{"compound": "orthorhombic Dy₂TiO₅", "method": "r²SCAN", "volume [Å3/atom]": 13}
{"compound": "hexagonal potassium dimesoperiodate", "space_group": "P6₃/mmc", "observed": "volume 17.10 Å³/atom (diffraction)", "method": "r²SCAN", "volume [Å3/atom]": 17}
{"compound": "Zr2Ti2C3", "space_group": "C2/m", "method": "r²SCAN", "volume [Å3/atom]": 13}
{"compound": "rhombohedral TiMoC₂", "space_group": "R3m", "method": "r²SCAN", "volume [Å3/atom]": 10}